Simulation summary

With r2SCAN+rVV10, we obtain for Rb4Cu4Br8Cl3 (P4/mmm) (no spin) a bulk modulus K of 35 GPa. Calculations on Ho3Au4Sb4 (P-43m, no. 215) with r2SCAN yield a V/N of 26 Å3/atom. Calculations on AcScO3 (Pnma, no. 62) (spin-restricted) with r2SCAN+U yield a V/N of 14 Å3/atom. With r2SCAN+U, we obtain for Ba4Fe4O11 (Amm2, no. 38) a total magnetic moment per atom of 0.0 μB per atom. Calculations on MgMnO3 (R-3) with r2SCAN+U yield a maximum local moment m_max of 2.63 Bohr magnetons, a magnetization of 0.72 T and an energy of the lowest non-ferromagnetic order relative to the ferromagnetic state of 2 meV per magnetic atom. Measurements on MgMnO3 (R-3) find an ordered moment of 2.527 μB (for Mn, 3 K, powder neutron diffraction). With HSE06, we obtain for Li2ZnB2O5 (Pna21, no. 33) a theoretical smallest valence-to-conduction band separation at the same k-point of 6.50 eV, a mass per unit volume of 3.79 g cm⁻³ and an energy above the convex hull of competing phases of 65 meV/atom. With r2SCANh, we obtain for CdGa2GeN4 (I-4) a total magnetic moment per atom of 0.0 μB per atom. Calculations on As2TeSe2 (Cm, no. 8) with r2SCAN+D4 yield a V/N of 30 Å3/atom. With r2SCAN+U, we obtain for CdCoF6 (R-3, no. 148) a mass per unit volume of 4.74 g cm⁻³ and an energy above the convex hull of competing phases of -35 meV/atom. Calculations on SrCuInS3 (Cmcm) with HSE06 yield a theoretical band gap of 1.6 eV. With r2SCAN+rVV10, we obtain for MoCl3 (Pm-3m) a V/N of 29 Å3/atom. Experiment gives MoCl3 (C2/c) a volume of 22.32 Å³/atom (diffraction). With r2SCAN+rVV10, we obtain for Rb2CdGeSe4 (I-42m) a mass per unit volume of 4.83 g cm⁻³, an energy above the convex hull of competing phases of -14 meV/atom and an E_coh of 3.20 eV per atom. With HSE06, we obtain for lutetium(III) bromide (R-3c, no. 167) a theoretical band gap of 4.9 eV. Calculations on CsZnSb (P63/mmc, no. 194) with r2SCAN yield an electronic contribution to the dielectric constant from r2SCAN of 9.31. With r2SCAN+rVV10, we obtain for Zn2CoSe3·8H2O (Pmn21, no. 31) (remark: the magnetic order is undecided) a total magnetic moment per atom of 0.0 μB per atom. Calculations on Cu2ZnSiTe4 (I-4) with r2SCAN yield a V/N of 27 Å3/atom. With r2SCAN, we obtain for lithium tetrahydridogallate (I41/a, no. 88) a mass per unit volume of 2.28 g cm⁻³, an energy above the convex hull of competing phases of 46 meV/atom and an E_coh of 2.41 eV per atom. With r2SCAN, we obtain for FeBe4Al (F-43m, no. 216) a maximum local moment m_max of 1.81 Bohr magnetons, a magnetization of 0.00 T, a magnitude of the spin polarization at the Fermi level of 0.0 % and an energy of the lowest non-ferromagnetic order relative to the ferromagnetic state of -121 meV per magnetic atom. With G0W0@r2SCAN, we obtain for lithium nitride (P6/mmm, no. 191) (start: r²SCAN) a minimum direct band gap Eg (G0W0 on r2SCAN) of 2.51 eV and an energy difference between the lowest direct and fundamental quasiparticle gaps (G₀W₀, r²SCAN starting point) of 0.20 eV. With HSE06, we obtain for Sr3SnSe4 (R3m) a theoretical band gap of 1.2 eV. Calculations on La2FeScO6 (R-3, no. 148) with r2SCAN+U yield a maximum local moment m_max of 4.01 Bohr magnetons, a magnetization of 0.00 T and an energy of the lowest non-ferromagnetic order relative to the ferromagnetic state of -7 meV per magnetic atom. With r2SCAN, we obtain for Hf2ZrO6 (Pmn21) a ΔEf of -3.7 eV per atom. Calculations on rhombohedral lanthanum oxyfluoride with HSE06 yield a total magnetic moment per atom of 0.0 μB per atom. Calculations on GdIr2B2 (Fddd, no. 70) with r2SCAN yield a mass per unit volume of 12.74 g cm⁻³, an E_coh of 6.95 eV per atom and a DOS at the Fermi level of 0.44 per eV per atom.